Q: What does r2SCAN meta-GGA give for zinc-blende cadmium oxide (remark: without LO-TO splitting)?
A: The top zone-centre optical mode is 343 cm⁻¹.
Experiment gives CdO (rocksalt, Fm-3m) a highest zone-centre phonon of 262 cm⁻¹ (infrared measurements).

Q: What does DFT (PBEsol) give for tetragonal Mg₅CdZn₄Sn₂ (space group I4/mmm) (biaxial ε_∥ = +2.4%, (001) plane) (remark: without LO-TO splitting)?
A: The top zone-centre optical mode is 229 cm⁻¹.

Q: What does DFT (PBEsol) give for tetragonal ZrHf₂NbN₄ (space group P4/mmm) (remark: without LO-TO splitting)?
A: The top zone-centre optical mode is 593 cm⁻¹.

Task: estimate the r2SCAN meta-GGA result for Sr2RuZnO6 (space group C2/m) (remark: without LO-TO splitting).
Answer: top zone-centre optical mode 749 cm⁻¹

Task: estimate the DFT (PBEsol) result for alpha-titanium (space group P6₃/mmc) (-0.5% [112̄0] uniaxial strain) (remark: without LO-TO splitting).
Answer: top zone-centre optical mode 191 cm⁻¹

Q: What does PET-OMat-S (machine-learned potential) give for In3AlBi4 (space group P-4m2) (remark: without LO-TO splitting)?
A: The top zone-centre optical mode is 256 cm⁻¹.

Task: estimate the DFT (PBEsol) result for monoclinic La₂CrMoO₈ (space group C2) (uniaxially strained by +3% along [001], zero transverse strain) (remark: without LO-TO splitting).
Answer: top zone-centre optical mode 816 cm⁻¹

Q: What does optPBE-vdW give for PbLaS2F (space group P4/nmm) (remark: without LO-TO splitting)?
A: The top zone-centre optical mode is 352 cm⁻¹.

Q: What does r2SCAN meta-GGA give for orthorhombic SnSi₃ (space group Imm2) (-0.8% [001] uniaxial strain) (remark: without LO-TO splitting)?
A: The top zone-centre optical mode is 470 cm⁻¹.

Q: What does HSE06 hybrid DFT give for Ag3Tl2BiO6 (space group C2/m) (-0.8% biaxial strain in the (100) plane) (remark: without LO-TO splitting)?
A: The top zone-centre optical mode is 556 cm⁻¹.

Q: What does PET-MAD-S 1.6 (machine-learned potential) give for tetragonal Tl₂LiIrCl₆ (space group I4/m) (remark: without LO-TO splitting)?
A: The top zone-centre optical mode is 329 cm⁻¹.

Task: estimate the r2SCAN meta-GGA result for orthorhombic Ni₅Ag (space group Cmmm) (using the Ni₅In cell parameters) (remark: without LO-TO splitting).
Answer: top zone-centre optical mode 252 cm⁻¹

Q: What does DFT (PBEsol) give for rhombohedral ZnSiN₂ (zinc silicon nitride) (space group R3̄m) (remark: without LO-TO splitting)?
A: The top zone-centre optical mode is 723 cm⁻¹.

Q: What does DFT-LDA give for RbCsZn2As2 (space group P-3m1) (remark: without LO-TO splitting)?
A: The top zone-centre optical mode is 246 cm⁻¹.

Q: What does DFT (PBEsol) give for cubic TaMn₄Rh (space group F4̄3m) (remark: without LO-TO splitting)?
A: The top zone-centre optical mode is 346 cm⁻¹.

Q: What does DFT (PBEsol) give for orthorhombic HfSn₂ (space group Cmcm) (remark: without LO-TO splitting)?
A: The top zone-centre optical mode is 177 cm⁻¹.